{"compound": "NaZnAs", "space_group": "P4/nmm", "system": "+0.75% biaxial strain in the (001) plane", "method": "r²SCAN", "energy relative to the unstrained structure [meV atom⁻¹]": 0.613, "mean in-plane stress σ∥ (positive = tensile) [GPa]": 0.769}
{"compound": "antimony tritelluride", "system": "sheet, uniaxial strain of +2% in the sheet plane, transverse to the shortest primitive vector", "method": "HSE06@PBE", "theoretical smallest direct gap [eV]": 1.155}
{"compound": "orthorhombic Co₂MoTi", "space_group": "#65", "method": "PBEsol", "density ρ [g/cm3]": 8.710, "mean nearest-neighbor separation [Å]": 2.575, "unit-cell parameter a [Å]": 5.312, "cell parameter along the b axis [Å]": 7.005, "lattice constant c [Å]": 2.681, "mean bond length between the Ti site and its 12 nearest neighbours [Å]": 2.606}
{"compound": "hexagonal AlBNP", "space_group": "#187", "system": "uniaxially strained by +1% along [11-20]", "method": "PBEsol+D3(BJ)", "theoretical smallest direct gap [eV]": 0.471}
{"compound": "orthorhombic GeO₆Si₂", "space_group": "#21", "system": "under biaxial strain of -2% in the (010) plane", "method": "r²SCAN", "mean atomic volume [Å3/atom]": 14.3}
{"compound": "γ-ferrous orthosilicate", "system": "under biaxial strain of -3% in the (001) plane", "method": "PBE", "magnetic moment [Bohr magnetons per atom]": 1.14}
{"compound": "MgCNi3", "space_group": "Pm-3m", "system": "at 9 GPa", "method": "PBE", "mean atomic volume [Å3/atom]": 10.6}
{"compound": "hexagonal AuCs₆CuO₂", "space_group": "#187", "method": "PBEsol", "effective mass of electrons [mₑ]": 0.49}
{"compound": "hexagonal B₂Ir₃Zr", "space_group": "#191", "method": "SevenNet-l3i5 (machine-learned potential)", "single-crystal elastic constant C44 [GPa]": 108.4, "Poisson's ratio (Hill)": 0.372, "longitudinal wave velocity of the polycrystalline aggregate [km/s]": 5.116, "vt (polycrystal) [km/s]": 2.307, "ΘD (elastic) [K]": 327.7}
{"compound": "Sc2In2SeS3Te2", "system": "sheet", "method": "PBEsol", "remark": "doubtful: the result may have an error that comes from the set-up or the analysis", "mean distance between the In site and its first-shell neighbors [Å]": 2.786}
{"compound": "rhombohedral Ge₅Si₂Sn", "space_group": "#160", "system": "under biaxial strain of +1.5% in the (0001) plane", "method": "PBE", "mean atomic volume [Å3/atom]": 24.9}
{"compound": "Li3Bi", "space_group": "P63/mmc", "method": "GW (G0W0@PBE)", "theoretical smallest direct gap [eV]": 1.502}
{"compound": "AuGaAl", "space_group": "F-43m", "method": "SevenNet-l3i5 (machine-learned potential)", "longitudinal wave velocity of the polycrystalline aggregate [km/s]": 3.379, "vt (polycrystal) [km/s]": 1.073, "ΘD (elastic) [K]": 135.9}
{"compound": "trigonal BiSbTe₂", "space_group": "#156", "system": "under biaxial strain of -3.6% in the (0001) plane", "method": "MACE-MPA-0+D3(BJ) (machine-learned potential)", "energy relative to the unstrained structure [meV atom⁻¹]": 14.09, "mean in-plane stress σ∥ (positive = tensile) [GPa]": -1.954}
{"compound": "CrB-type calcium monosilicide", "system": "4 GPa", "method": "LDA", "remark": "doubtful", "average electron speed at the Fermi level [10⁵ m/s]": 3.374}
{"compound": "rhombohedral aluminium carbide", "method": "PBE", "mean atomic volume [Å3/atom]": 11.5, "measured": "volume 11.42 Å³/atom (diffraction)"}
{"compound": "tetragonal KLiTe", "space_group": "#129", "system": "under biaxial strain of +2% in the (001) plane", "method": "SevenNet-l3i5 (machine-learned potential)", "mean atomic volume [Å3/atom]": 31.0, "measured": "unstrained KLiTe (P4/nmm): volume 30.12 Å³/atom (diffraction)"}
{"compound": "orthorhombic AuCoLaTa", "space_group": "#38", "method": "MACE-MPA-0 (machine-learned potential)", "mean atomic volume [Å3/atom]": 20.9}
{"compound": "monoclinic CGeSi₄Sn₂", "space_group": "#8", "system": "under biaxial strain of +1.5% in the (001) plane", "method": "PBEsol", "mean atomic volume [Å3/atom]": 21.0}
{"compound": "trigonal MgS₄Zn₃", "space_group": "#156", "method": "LDA (VWN)", "theoretical band gap Eg [eV]": 2.15, "measured": "Zn0.75Mg0.25S (alloy, P63mc): band gap 3.95 eV (film, 300 K, optical transmission)"}
{"compound": "titania(B)", "method": "vdW-DF-cx", "effective mass of electrons [mₑ]": 1.98, "measured": "TiO2 (anatase, I41/amd): electron mass 1 m_e (approximate)"}
{"compound": "tetragonal HgPb₂SnTe₄", "space_group": "#139", "method": "PBE", "remark": "doubtful: it includes the strain energy of another functional's geometry", "ΔEf [eV atom⁻¹]": -0.31}
{"compound": "tetragonal yttrium orthoniobate", "space_group": "#115", "method": "PBE", "mean atomic volume [Å3/atom]": 11.7, "measured": "YNbO4 (C2/c): volume 12.36 Å³/atom (diffraction)"}
{"compound": "monoclinic Cu₂NiSn", "space_group": "#6", "method": "LDA (VWN)", "density of states N(E) averaged over approximately EF ± 0.2 eV [states/eV per atom]": 0.434}